| crystal | symmetry | case | experiment | functional | remark | result |
|---|---|---|---|---|---|---|
| BInP<sub>2</sub> | R3m | substitutional S on the P site (S<sub>P</sub>) (4-fold site), 1 in every 14 substituted | - | AM05 | - | density of states within about 0.4 eV of the Fermi level 0.195 states/eV per atom |
| Hf2SSeTe2 | Cm | neutral Se vacancy (site 1 of 2), 24-atom cell | - | DFT-PBE | - | density of states within about 0.4 eV of the Fermi level 0.352 states/eV per atom |
| awaruite (FeNi<sub>3</sub>) | - | - | ordered moment 2.75 μB (for Fe, neutron diffraction) | DFT-PBE | - | density of states within about 0.4 eV of the Fermi level 0.838 states/eV per atom; spin polarisation near the Fermi level -59.14 %; largest spin moment on one atom 2.874 μB |
| Ga<sub>2</sub>InN<sub>4</sub>Sc | Pmmm | - | - | RPBE | - | density of states within about 0.4 eV of the Fermi level 0.059 states/eV per atom |
| hexagonal diiron phosphide | - | neutral vacant P site (Va<sub>P</sub>) (site 1 of 2), 27 atoms/cell | - | optB88-vdW | doubtful | density of states within about 0.4 eV of the Fermi level 0.880 states/eV per atom; spin polarisation near the Fermi level -32.12 % |
| HfN<sub>4</sub>Ti<sub>3</sub> | Cmmm | substitutional Zr on the Ti site (Zr<sub>Ti</sub>) (site 2 of 2), 16.7% zirconium-substituted, +1% equibiaxial strain in (001) ∥ cubic {110} | - | DFT-PBE | - | density of states within about 0.4 eV of the Fermi level 0.403 states/eV per atom |
| GeSi<sub>3</sub>Ti<sub>2</sub> | P2/c | substitutional Nb on the Ti site (Nb<sub>Ti</sub>) (14-fold site), dopant: Nb, 8.33% | - | TPSS | - | density of states within about 0.4 eV of the Fermi level 0.341 states/eV per atom |
| Al<sub>2</sub>NP | C222 | substitutional O on the P site (O<sub>P</sub>), +0.8% biaxial strain in the (110) plane (indexed on the ordered cell), 1 in 8 | - | DFT-r2SCAN | - | density of states within about 0.4 eV of the Fermi level 0.066 states/eV per atom |
| CV2 | P-3m1 | neutral O interstitial, 27-atom cell | - | WC | - | density of states within about 0.4 eV of the Fermi level 0.532 states/eV per atom |
| ZrN | Immm | - | ZrN (Fm-3m): plasma energy 7.66 eV (film, 295 K, Drude-Lorentz fit to published optical spectra) | DFT-PBE | - | density of states within about 0.4 eV of the Fermi level 0.337 states/eV per atom; Drude plasma energy (mean over directions) 8.690 eV; resistivity times mean free path, ρλ (mean over directions) 6.726 10⁻¹⁶ Ω m² |
| NbSiC2 | P63mc | Ta substituting for Nb (site 2 of 2), 8.33% Ta | - | DFT-PBEsol | - | density of states within about 0.4 eV of the Fermi level 0.400 states/eV per atom |
| tantalum heminitride (Ta<sub>2</sub>N) | P-31m | - | - | LDA (VWN) | - | density of states within about 0.4 eV of the Fermi level 0.365 states/eV per atom |